## D022 TaPd3 (I4/mmm)
r2SCAN meta-GGA results
min. optical phonon freq. at Γ (imag. as negative): 123.3 cm⁻¹

## TaVMn (Imma)
WC results
remark: doubtful: it includes the strain energy of another functional's geometry
ΔHf: -0.24 eV per atom

## Cu4Zn3Al (I4/mmm)
GGA-PBEsol results
mean atomic volume: 12.4 Å³/atom

## LuAgSSe (R-3m)
GGA-PBEsol results
min. optical phonon freq. at Γ (imag. as negative): 50.47 cm⁻¹

## RbSnAs (R3m)
PBEsol+D3(BJ) results
average electron effective mass: 0.08 m₀

## SrPbFeBiO6 (F-43m), on the lattice of SrPbFeNbO6
LDA+SOC results
electronic DOS in a window of about ±0.2 eV centered on the Fermi energy: 0.608 states/eV per atom
maximum local spin moment: 2.700 μ_B
maximum magnitude of the site-projected orbital moment: 0.098 μ_B

## ScInN2 (Pmma)
HSE06 hybrid DFT results
computed band gap: 1.98 eV

## Al4P2AsSb (I-42m)
r²SCAN+rVV10 results
mean atomic volume: 23.0 Å³/atom

## Ba2IrZnN (P4/mmm), +1% uniaxial strain along [110]
GGA-PBEsol results
remark: without LO-TO splitting
highest-frequency Γ mode without LO–TO splitting: 823 cm⁻¹

## α-Ti (P63/mmc), +2.4% biaxial strain in the (10-10) plane, other dimensions held
HSE06 hybrid DFT results
min. optical phonon freq. at Γ (imag. as negative): -66.15 cm⁻¹

## Cs3Ga3Sb2AsH3 (R3)
WC results
remark: doubtful
reciprocal of the direction-averaged inverse hole effective mass: 0.117 m₀

## ScYSe3 (P21/m)
GGA-PBEsol results
remark: doubtful
static εr: 18.4

## SrSi2-type BaSi2, +2.4% biaxial strain in the (001) plane
GGA-PBEsol results
remark: without LO-TO splitting
highest-frequency Γ mode without LO–TO splitting: 360 cm⁻¹
measured: BaSi2 (orthorhombic, Pnma): highest zone-centre phonon 486 cm⁻¹ (film, Raman microscopy)

## LaTeSe2O (P4/nmm)
SevenNet-l3i5 (machine-learned potential) results
remark: without LO-TO splitting
highest-frequency Γ mode without LO–TO splitting: 417 cm⁻¹

## GaAlB2P4 (Amm2)
r2SCAN meta-GGA results
mean atomic volume: 15.8 Å³/atom

## Zr2Ag2GaAl (P-6m2)
HSE06 hybrid DFT results
remark: doubtful: it includes the strain energy of another functional's geometry
ΔHf: -0.31 eV per atom